Simulation summary

C$_{12}$H$_{10}$Br$_{2}$ZnN$_{2}$O$_{4}$ (#2) / rVV10 / calculated direct gap E$_{g}$,dir 1.964 eV
W$_{2}$FePt$_{9}$ (#123) / BEEF-vdW / density of states within about 0.4 eV of the Fermi energy 1.031 states/eV per atom / spin polarisation in the vicinity of the Fermi level -40.29 % / maximum local spin moment 3.212 μB
CoNi$_{3}$Au$_{2}$Sn$_{8}$ (#6) / PET-OMat-S (machine-learned potential) / K$_{0}$ 85 GPa
WTi$_{2}$Al$_{3}$ (#38) / PET-OMat-S (machine-learned potential) / lowest q = 0 optical phonon frequency ν$_{opt}$ (minus sign if imaginary) 137.6 cm⁻¹
C$_{10}$F$_{8}$ (#14) / revPBE0 / calculated direct gap E$_{g}$,dir 4.753 eV
Ga$_{2}$Bi$_{2}$Se$_{5}$ (#164) / DFT-LDA / density of states within about 0.2 eV of the Fermi energy 0.227 states/eV per atom
Co$_{4}$PdCu (#174), lattice fixed to that of Co$_{4}$NiCu / r²SCAN / magnetic moment per atom 1.3 μB per atom
Cd$_{3}$ZnS$_{4}$ (#166) / WC (remark: doubtful: the gap is so narrow that the bands may be crossed or inverted) / calculated direct gap E$_{g}$,dir 0.060 eV
TiHfCr (#74) / GGA-PBEsol / cell volume per atom 16 A^3/atom
Co$_{5}$Al$_{4}$Si (#123) / HISS / magnetic moment per atom 0.3 μB per atom
Ca$_{4}$RhGa$_{3}$ (#25) / GGA-PBEsol / density of states within about 0.2 eV of the Fermi energy 0.564 states/eV per atom
Pt$_{4}$AgPdGe$_{2}$ (#8) / GGA-PBEsol / cell volume per atom 15 A^3/atom
PtCd$_{3}$ (#139) / r²SCAN / C$_{13}$ 90.90 GPa / C$_{33}$ 143.4 GPa / C$_{44}$ 43.52 GPa / ν (Hill average) 0.370
chalcopyrite ZnSnAs$_{2}$, under biaxial strain of -0.75% in the (001) plane / r²SCAN / cell volume per atom 25 A^3/atom [measured: unstrained ZnSnAs2 (I-42d): volume 25.04 Å³/atom (diffraction)]
BaMgF$_{4}$ (#63), +3% [010] uniaxial strain / DFT-LDA / effective mass of electrons 0.50 m_0
Lu$_{2}$Ni$_{3}$MnGe$_{4}$ (#115) / r²SCAN (remark: doubtful) / cell volume per atom 16 A^3/atom
paratellurite (TeO$_{2}$) / DFT-LDA / cell volume per atom 14 A^3/atom [measured: volume 14.66 Å³/atom (diffraction)]
C$_{9}$H$_{8}$ClNO$_{3}$ (#2), under 6 GPa / HSE06+D3 / cell volume per atom 8 A^3/atom [measured: C9H8ClNO3 (P-1) at ambient pressure: volume 10.76 Å³/atom (120 K, diffraction)]
V$_{4}$CrCo$_{3}$ (#123), +2% biaxial strain in (001), no Poisson relaxation / GGA-PBEsol / mean nearest-neighbour distance 2.501 Å / shortest V–neighbor distance in the first coordination shell 2.492 Å / first-shell V bond distance (max.) 2.924 Å
Sr3C (Cmme), at 0.5 GPa / HSE / calculated VBM–CBM gap 0.0 eV
IrPtNi$_{2}$Al$_{4}$ (#166) / PET-OMat-S (machine-learned potential) / enthalpy of formation -0.8 eV/atom
K$_{2}$LiGaF$_{6}$ (#225), under 2.5 GPa / revPBE0 / calculated VBM–CBM gap 10.0 eV
C$_{7}$H$_{4}$F$_{2}$Se (#11), under 0.5 GPa / HSE06+D3 / lowest q = 0 optical phonon frequency ν$_{opt}$ (minus sign if imaginary) 24.93 cm⁻¹
Al$_{6}$Si$_{5}$ (#167), +2% [0001] uniaxial strain / HSE / average strain perpendicular to the loading direction -0.447 %
SnGe2Te3 (P21/m) / MACE-MPA-0 (machine-learned potential) (remark: doubtful: it includes the strain energy of another functional's geometry) / enthalpy of formation -0.1 eV/atom
GdSn$_{3}$ (#221) / PBEsol+SOC (remark: not the ground state) / magnetic moment per atom 1.7 μB per atom
cubic La₆GdSe₈ (Fm3̄m) / PET-OMat-S (machine-learned potential) / isotropic shear modulus μ (Hill approximation) 28.69 GPa / Hill-averaged Young's modulus 73.74 GPa / C$_{11}$ 136.7 GPa / C$_{12}$ 17.49 GPa / C$_{44}$ 16.74 GPa / ν (Hill average) 0.285
C22H15F2O6P (P1) / rVV10 / calculated direct gap E$_{g}$,dir 3.425 eV
Hf$_{3}$Ta$_{2}$RuN$_{6}$ (#156) / SevenNet-l3i5 (machine-learned potential) / cell volume per atom 11 A^3/atom
Bi-IV (Cmce), -1.5% biaxial strain in the (010) plane / GGA-PBEsol / first-shell Bi bond distance (max.) 3.648 Å / lattice strain perpendicular to the (010) planes 1.585 %
Sb$_{2}$In$_{2}$Se$_{3}$Te$_{3}$ (#160), lattice fixed to that of Sb$_{2}$As$_{2}$Se$_{3}$Te$_{3}$ / rev-vdW-DF2 / calculated VBM–CBM gap 0.0 eV
CuSnO$_{2}$ (#12) / optB88-vdW (remark: doubtful: the run may have ended in a false, metastable or unconverged electronic or spin state) / maximum local spin moment 0.001 μB